At the GGA-PBEsol level, Y4ZnP4O in P-43m shows a volume of 20.0 Å³ per atom. According to GGA-PBE, the tungsten oxide WO3 in P4/nmm (strained +3% in shear between [001] and [110]) (remark: doubtful) has a mean electron mass of 0.25 electron masses. Experiment gives unstrained WO3 (P21/c) an electron mass of 0.9 m_e (298 K, approximate value). At the LDA level, ordered In0.4Ga0.6As0.6P0.4 in R3m shows a hole mass (harmonic mean over directions) of 0.082 m_e. According to GGA-PBEsol, O3-NaScO2 in R-3m has a mean electron mass of 1.10 electron masses. At the GGA-PBE level, Ba3CaN2O in P4/mmm shows a density of 4.733 g/cm³, a mean distance to the nearest neighbour of 2.546 Å, a lattice constant a of 4.026 Å, a lattice constant c of 10.74 Å and a mean distance from the N site to its first shell of neighbours of 2.311 Å. At the r²SCAN level, ordered HgTe0.5S0.5 in Cm shows an energy of formation of -0.17 eV per atom. At the HSE03 level, an ultrathin sheet of ordered W0.5Mo0.5S2 shows an ionization potential of 6.10 eV. At the GGA-PBEsol level, Zn3TeO6 in R3 shows a volume of 10.8 Å³ per atom. Experimentally, Zn3TeO6 (C2/c) has a volume of 11.32 Å³/atom (293 K, diffraction). According to rVV10, AuCu2In intermetallic in F-43m (in the unit cell of AuCu2Ti) has a calculated band gap of 0.00 eV. According to PET-OMAD-S (machine-learned potential), ordered ZnTe0.75S0.25 in Cm (P1 ordering, 46% unlike pairs) has a volume of 25.6 Å³ per atom. At the PET-OMat-S (machine-learned potential) level, TaWCrC in P-3m1 shows an energy of formation of 0.03 eV per atom. According to r²SCAN, Zr4Al2CN in P-31m (remark: doubtful: it includes the strain energy of another functional's geometry) has an energy of formation of -1.02 eV per atom. According to LDA, α-GeS has a volume of 19.5 Å³ per atom. Measurements on GeS (Pnma) find a volume of 20.48 Å³/atom (diffraction). According to r²SCAN, EuCdZnP2 in P3m1 (+3% biaxial strain in the (11-20) plane) has a largest spin moment on one atom of 6.520 μB. At the r²SCAN level, AuSn2Sb2 in P-3m1 (at 2 GPa) shows a density of states within about 0.2 eV of the Fermi level of 0.468 states/eV per atom. At the revTPSS level, the scandium indium yttrium nitride Sc4In3YN8 in Pm (+1.6% biaxial strain parallel to (001)) shows a volume of 12.7 Å³ per atom. At the revPBE+D3(BJ) level, wurtzite GaP in P63mc shows a bulk modulus of 89 GPa. Measurements on GaP (cubic, F-43m) find a bulk modulus of 89 GPa. According to GGA-PBE, the vanadium manganese silicide VMnSi3 in Cmcm has a volume of 13.7 Å³ per atom. At the GGA-PBE level, the tungsten rhenium oxide WReO6 in P4/mmm (remark: doubtful) shows an energy of formation of -1.86 eV per atom. According to GGA-PBEsol, K2SbNbO6 in Fm-3m has a bulk modulus of 179 GPa. At the PET-OMAD-S (machine-learned potential) level, the indium gallium aluminum antimonide In3GaAl2Sb6 in P3m1 shows a shear modulus (Hill average) of 22.68 GPa, a Young's modulus (Hill average) of 58.32 GPa, an elastic constant C11 of 79.12 GPa, an elastic constant C12 of 29.27 GPa, an elastic constant C13 of 26.47 GPa and an elastic constant C33 of 86.00 GPa. According to rev-vdW-DF2, ordered HfSnS3.5Te0.5 in Cm (at a pressure of 2 GPa) has a calculated band gap of 0.00 eV. According to GGA-PBEsol, the barium lead zirconium oxide BaPbZr2O6 in Cm (under biaxial strain of -2.25% in the (100) plane, other dimensions fixed) has a mean in-plane stress, positive in tension of -8.899 GPa. At the GGA-PBE level, CoCu intermetallic in Pmmn (remark: doubtful) shows a mean Fermi velocity of 3.063 10⁵ m/s. According to WC, TiMoC2 in R-3m has a density of states within about 0.2 eV of the Fermi level of 0.336 states/eV per atom and a mean Fermi velocity of 5.240 10⁵ m/s. According to LDA, the rubidium nitride RbN2 in I4/mmm (-1.5% biaxial strain parallel to (100)) has a density of states within about 0.2 eV of the Fermi level of 0.524 states/eV per atom, a mean Fermi velocity of 4.101 10⁵ m/s, an energy relative to the unstrained cell of 1.496 meV/atom and a mean in-plane stress, positive in tension of -1.011 GPa. At the GGA-PBEsol level, ordered Na0.5Li0.5BiHf2O6 in Pm shows a hole mass (harmonic mean over directions) of 0.931 m_e. At the GGA-PBEsol level, BaPb3 intermetallic in R-3m (-1.5% biaxial strain parallel to (0001)) (remark: doubtful) shows an energy relative to the unstrained cell of 3.048 meV/atom. At the PET-OMat-S (machine-learned potential) level, an ultrathin sheet of Bi3SbTe6 (both in-plane lattice constants changed by +1.2%) shows an energy relative to the unstrained cell of 1.860 meV/atom and a mean in-plane stress, positive in tension of 0.716 N/m. According to r²SCAN, NaFeP3O9 in P-6c2 has a net moment of 0.00 μB per atom. At the r²SCAN level, MgSiO3 ilmenite (at a pressure of 2.5 GPa) shows a density of 3.857 g/cm³, a mean distance to the nearest neighbour of 1.804 Å and a shortest distance from Mg to another atom of 1.983 Å. In experiments on MgSiO3 (ilmenite, R-3) at ambient pressure, the density is 3.8 g/cm³ (298 K). At the PET-OMat-S (machine-learned potential) level, CoPd2Si6 in I4/mmm shows a shear modulus (Hill average) of 29.91 GPa, a Young's modulus (Hill average) of 83.28 GPa, an elastic constant C11 of 187.8 GPa, an elastic constant C12 of 79.02 GPa, an elastic constant C13 of 115.2 GPa and an elastic constant C33 of 166.4 GPa.